{"compound": "Fe2TeS3", "space_group": "No. 6", "method": "DFT-r2SCAN", "shear modulus of elasticity [GPa]": 35.3, "Young's modulus E [GPa]": 88.1, "Poisson's coefficient ν": 0.25, "mass per unit volume [g/cc]": 4.85, "incompressibility K [GPa]": 55.6, "universal anisotropic index": 1.1}
{"compound": "MgNiCuSn", "space_group": "F-43m", "method": "DFT-r2SCAN", "shear modulus of elasticity [GPa]": 44.7, "Young's modulus E [GPa]": 118, "Poisson's coefficient ν": 0.32, "mass per unit volume [g/cc]": 7.37, "incompressibility K [GPa]": 112, "universal anisotropic index": 2.8}
{"compound": "silver tin selenide AgSn4Se5", "space_group": "No. 87", "method": "r2SCAN+rVV10", "shear modulus of elasticity [GPa]": 22.7, "Young's modulus E [GPa]": 60.5, "Poisson's coefficient ν": 0.33, "mass per unit volume [g/cc]": 6.46, "incompressibility K [GPa]": 60.1, "universal anisotropic index": 1.4}
{"compound": "TaBa3As3O", "space_group": "No. 62", "method": "r2SCAN+rVV10", "shear modulus of elasticity [GPa]": 17.0, "Young's modulus E [GPa]": 45.0, "Poisson's coefficient ν": 0.32, "mass per unit volume [g/cc]": 5.47, "incompressibility K [GPa]": 41.7, "universal anisotropic index": 1.5}
{"compound": "PdSiSe3", "space_group": "No. 12", "method": "r2SCAN+rVV10", "shear modulus of elasticity [GPa]": 12.5, "Young's modulus E [GPa]": 32.4, "Poisson's coefficient ν": 0.29, "mass per unit volume [g/cc]": 5.17, "incompressibility K [GPa]": 21.4, "universal anisotropic index": 4.9}
{"compound": "Ca2Au2Bi", "space_group": "Cmmm", "method": "r2SCAN+rVV10", "shear modulus of elasticity [GPa]": 23.5, "Young's modulus E [GPa]": 61.9, "Poisson's coefficient ν": 0.32, "mass per unit volume [g/cc]": 9.14, "incompressibility K [GPa]": 55.6, "universal anisotropic index": 0.61}
{"compound": "gold tantalum fluoride AuTa2F12", "space_group": "No. 2", "method": "r2SCAN+rVV10", "shear modulus of elasticity [GPa]": 7.8, "Young's modulus E [GPa]": 20.6, "Poisson's coefficient ν": 0.31, "mass per unit volume [g/cc]": 6.14, "incompressibility K [GPa]": 16.9, "universal anisotropic index": 4.9}
{"compound": "Y-Ag-Zn compound Y2Ag5Zn5", "space_group": "No. 47", "method": "DFT-r2SCAN", "shear modulus of elasticity [GPa]": 38.7, "Young's modulus E [GPa]": 102, "Poisson's coefficient ν": 0.32, "mass per unit volume [g/cc]": 7.90, "incompressibility K [GPa]": 94.4, "universal anisotropic index": 0.15}
{"compound": "HgC4N2H4Cl2", "space_group": "No. 12", "method": "r2SCAN+rVV10", "shear modulus of elasticity [GPa]": 7.5, "Young's modulus E [GPa]": 20.3, "Poisson's coefficient ν": 0.34, "mass per unit volume [g/cc]": 3.50, "incompressibility K [GPa]": 20.7, "universal anisotropic index": 4.2}
{"compound": "SmBS3", "space_group": "No. 33", "method": "DFT-r2SCAN", "shear modulus of elasticity [GPa]": 26.5, "Young's modulus E [GPa]": 69.4, "Poisson's coefficient ν": 0.31, "mass per unit volume [g/cc]": 4.30, "incompressibility K [GPa]": 59.4, "universal anisotropic index": 1.6}
{"compound": "SrPtSeO6", "space_group": "P312", "method": "DFT-r2SCAN", "shear modulus of elasticity [GPa]": 52.2, "Young's modulus E [GPa]": 136, "Poisson's coefficient ν": 0.31, "mass per unit volume [g/cc]": 6.35, "incompressibility K [GPa]": 107, "universal anisotropic index": 0.87}
{"compound": "Tutton salt Tl2Zn(SeO4)2·6H2O", "method": "DFT-r2SCAN", "shear modulus of elasticity [GPa]": 8.8, "Young's modulus E [GPa]": 23.9, "Poisson's coefficient ν": 0.35, "mass per unit volume [g/cc]": 4.06, "incompressibility K [GPa]": 26.4, "universal anisotropic index": 1.0}
{"compound": "Ag-Zn-Al compound Ag3Zn3Al", "space_group": "No. 176", "method": "DFT-r2SCAN", "shear modulus of elasticity [GPa]": 35.7, "Young's modulus E [GPa]": 96.3, "Poisson's coefficient ν": 0.35, "mass per unit volume [g/cc]": 8.36, "incompressibility K [GPa]": 105, "universal anisotropic index": 0.05}
{"compound": "In2MoO10Te2", "space_group": "No. 14", "method": "r2SCAN+rVV10", "shear modulus of elasticity [GPa]": 29.6, "Young's modulus E [GPa]": 76.2, "Poisson's coefficient ν": 0.29, "mass per unit volume [g/cc]": 6.12, "incompressibility K [GPa]": 53.5, "universal anisotropic index": 1.3}
{"compound": "Y3Zr", "space_group": "P-6m2", "method": "DFT-r2SCAN", "shear modulus of elasticity [GPa]": 32.0, "Young's modulus E [GPa]": 79.1, "Poisson's coefficient ν": 0.24, "mass per unit volume [g/cc]": 4.86, "incompressibility K [GPa]": 49.7, "universal anisotropic index": 0.05}
{"compound": "Mg-Ti-Fe-Rh compound Mg2TiFeRh4", "space_group": "No. 123", "method": "DFT-r2SCAN", "shear modulus of elasticity [GPa]": 87.6, "Young's modulus E [GPa]": 225, "Poisson's coefficient ν": 0.29, "mass per unit volume [g/cc]": 8.26, "incompressibility K [GPa]": 175, "universal anisotropic index": 0.01}
{"compound": "Ti-Mo-Mn compound Ti3MoMn2", "space_group": "No. 123", "method": "DFT-r2SCAN", "shear modulus of elasticity [GPa]": 36.5, "Young's modulus E [GPa]": 97.7, "Poisson's coefficient ν": 0.34, "mass per unit volume [g/cc]": 6.27, "incompressibility K [GPa]": 101, "universal anisotropic index": 0.63}
{"compound": "La-Mg-Cu-Au compound La2Mg4CuAu", "space_group": "No. 38", "method": "DFT-r2SCAN", "shear modulus of elasticity [GPa]": 26.8, "Young's modulus E [GPa]": 68.7, "Poisson's coefficient ν": 0.28, "mass per unit volume [g/cc]": 5.47, "incompressibility K [GPa]": 51.9, "universal anisotropic index": 0.70}
{"compound": "gamma-CdO2H2", "method": "DFT-r2SCAN", "shear modulus of elasticity [GPa]": 20.9, "Young's modulus E [GPa]": 56.4, "Poisson's coefficient ν": 0.35, "mass per unit volume [g/cc]": 4.87, "incompressibility K [GPa]": 63.3, "universal anisotropic index": 0.74, "experiment": "density 4.81 g/cm³ (γ, monoclinic Im, powder, directly measured density, not X-ray); CdO2H2 (P-3m1): bulk modulus 37.6 GPa (powder, 300 K, X-ray diffraction in a diamond anvil cell)"}
{"compound": "Ti-Zn-In compound Ti4ZnIn3", "space_group": "No. 123", "method": "DFT-r2SCAN", "shear modulus of elasticity [GPa]": 65.8, "Young's modulus E [GPa]": 163, "Poisson's coefficient ν": 0.24, "mass per unit volume [g/cc]": 6.87, "incompressibility K [GPa]": 103, "universal anisotropic index": 0.36}
{"compound": "Y-Cu-Al compound YCu3Al2", "space_group": "No. 65", "method": "DFT-r2SCAN", "shear modulus of elasticity [GPa]": 70.1, "Young's modulus E [GPa]": 174, "Poisson's coefficient ν": 0.25, "mass per unit volume [g/cc]": 5.89, "incompressibility K [GPa]": 114, "universal anisotropic index": 0.11}
{"compound": "IrLaSbO6", "space_group": "No. 149", "method": "DFT-r2SCAN", "shear modulus of elasticity [GPa]": 52.8, "Young's modulus E [GPa]": 141, "Poisson's coefficient ν": 0.34, "mass per unit volume [g/cc]": 7.25, "incompressibility K [GPa]": 141, "universal anisotropic index": 0.65}
{"compound": "strontium copper hafnium selenide Sr2Cu2HfSe5", "space_group": "No. 12", "method": "DFT-r2SCAN", "shear modulus of elasticity [GPa]": 26.8, "Young's modulus E [GPa]": 68.5, "Poisson's coefficient ν": 0.28, "mass per unit volume [g/cc]": 6.21, "incompressibility K [GPa]": 51.1, "universal anisotropic index": 0.73}
{"compound": "Ba2Sr3Si7", "space_group": "P-62m", "method": "DFT-r2SCAN", "shear modulus of elasticity [GPa]": 32.8, "Young's modulus E [GPa]": 80.9, "Poisson's coefficient ν": 0.23, "mass per unit volume [g/cc]": 3.82, "incompressibility K [GPa]": 50.4, "universal anisotropic index": 0.05}
{"compound": "osmium bromide OsBr4", "space_group": "No. 61", "method": "r2SCAN+rVV10", "shear modulus of elasticity [GPa]": 11.0, "Young's modulus E [GPa]": 27.3, "Poisson's coefficient ν": 0.24, "mass per unit volume [g/cc]": 6.13, "incompressibility K [GPa]": 16.7, "universal anisotropic index": 0.60}
{"compound": "L12 Al3Er", "method": "DFT-r2SCAN", "shear modulus of elasticity [GPa]": 73.0, "Young's modulus E [GPa]": 171, "Poisson's coefficient ν": 0.17, "mass per unit volume [g/cc]": 5.54, "incompressibility K [GPa]": 86.2, "universal anisotropic index": 0.00, "experiment": "density 5.498 g/cm³ (X-ray density)"}
{"compound": "Ni20AlB14", "space_group": "Fm-3m", "method": "DFT-r2SCAN", "shear modulus of elasticity [GPa]": 105, "Young's modulus E [GPa]": 280, "Poisson's coefficient ν": 0.33, "mass per unit volume [g/cc]": 7.59, "incompressibility K [GPa]": 270, "universal anisotropic index": 0.05}
{"compound": "erbium nickel boride ErNiB4", "space_group": "No. 139", "method": "DFT-r2SCAN", "shear modulus of elasticity [GPa]": 147, "Young's modulus E [GPa]": 354, "Poisson's coefficient ν": 0.21, "mass per unit volume [g/cc]": 7.59, "incompressibility K [GPa]": 201, "universal anisotropic index": 0.21}
{"compound": "ScVSbO6", "space_group": "C2/c", "method": "r2SCAN+U", "shear modulus of elasticity [GPa]": 89.6, "Young's modulus E [GPa]": 230, "Poisson's coefficient ν": 0.28, "mass per unit volume [g/cc]": 5.13, "incompressibility K [GPa]": 171, "universal anisotropic index": 0.27}
{"compound": "Cu-Au-Al compound Cu4Au3Al2", "space_group": "No. 2", "method": "DFT-r2SCAN", "shear modulus of elasticity [GPa]": 33.3, "Young's modulus E [GPa]": 93.0, "Poisson's coefficient ν": 0.40, "mass per unit volume [g/cc]": 11.8, "incompressibility K [GPa]": 149, "universal anisotropic index": 6.2}
{"compound": "AgBiCoF6", "space_group": "P-31c", "method": "r2SCAN+U", "shear modulus of elasticity [GPa]": 11.8, "Young's modulus E [GPa]": 32.6, "Poisson's coefficient ν": 0.38, "mass per unit volume [g/cc]": 5.89, "incompressibility K [GPa]": 33.0, "universal anisotropic index": 1.7}
{"compound": "SrCa5Pd6", "space_group": "Immm", "method": "DFT-r2SCAN", "shear modulus of elasticity [GPa]": 20.7, "Young's modulus E [GPa]": 55.5, "Poisson's coefficient ν": 0.34, "mass per unit volume [g/cc]": 5.78, "incompressibility K [GPa]": 58.1, "universal anisotropic index": 0.23}